## ordered Mg0.5Zn0.5O (P4/mmm), ε_biax = +3% in the (001) plane
rigid-ion Morse (force field) results
V/N: 9.7 Å³ per atom

## ordered Sn0.5Ge0.5 (P63/mmc), under 4 GPa
DFT-PBEsol results
V/N: 22.1 Å³ per atom

## SiC (P3m1)
DFT (LDA) results
calculated band gap: 1.70 eV
experiment: SiC (6H, P63mc): band gap = 3.02 eV (0 K, indirect)

## GeSiN2O (Cc), ε_biax = +3% in the (001) plane
GLLB-SC results
calculated minimum direct energy gap: 5.226 eV

## ordered Ga0.2Al0.8P (Imm2), under 0.5 GPa
MACE-MPA-0 (machine-learned potential) results
V/N: 20.6 Å³ per atom

## antifluorite Li2Se (Fm-3m), +1% biaxial strain in the (110) plane
DFT-PBEsol results
V/N: 17.8 Å³ per atom
experiment: unstrained Li2Se (Fm-3m): volume = 18.05 Å³/atom (diffraction)

## GaAl2N3 (P63mc)
DFT-r2SCAN results
remark: doubtful: it includes the strain energy of another functional's geometry
energy relative to the P3m1 ordering with 17% unlike pairs: 0.450 meV atom⁻¹

## PbZnSiSe4 (I-4)
WC results
calculated minimum direct energy gap: 1.388 eV

## Hf3MoN4 (Cmmm)
r2SCAN+D3(BJ)-ATM results
V/N: 11.2 Å³ per atom

## LuV4Fe4Al4 (I4/mmm)
DFT-PBE results
E_form: -0.28 eV per atom

## Hg3S2Se (C2)
MACE-MPA-0+D3(BJ) (machine-learned potential) results
min. optical phonon freq. at Γ (imag. as negative): 30.61 cm-1

## Hf2ZrTi2N5 (Imm2), +1.6% biaxial (100) strain at constant perpendicular cell length
DFT (LDA) results
average DOS within approximately ±0.2 eV of the Fermi level: 0.378 states/eV per atom
total energy per atom referenced to zero strain: 11.74 meV atom⁻¹
mean in-plane stress (negative in compression): 10.64 GPa